Calculated properties

LDA gives InAl6P7 (Imm2) a hole conductivity effective mass (directional harmonic mean) of 0.429 m0.
SCAN gives Cr3Si-type Nb3Sb an E_f of -0.38 eV atom⁻¹.
RS-DDH predicts that vacancy-ordered double perovskite cesium tellurium bromide (Fm-3m) has a calculated VBM–CBM gap of 3.33 eV. When it is measured, the optical gap is 2.68 eV (powder, UV-visible absorption).
r²SCAN predicts that Na2Ga2OSe3 (C2) (+0.5% uniaxial strain along [010]) has a lowest optical phonon frequency at Γ (imaginary shown as negative) of 63.83 cm^-1, a mean clamped-ion dielectric constant of 4.716 and a static refractive index n(0) averaged over directions of 2.172.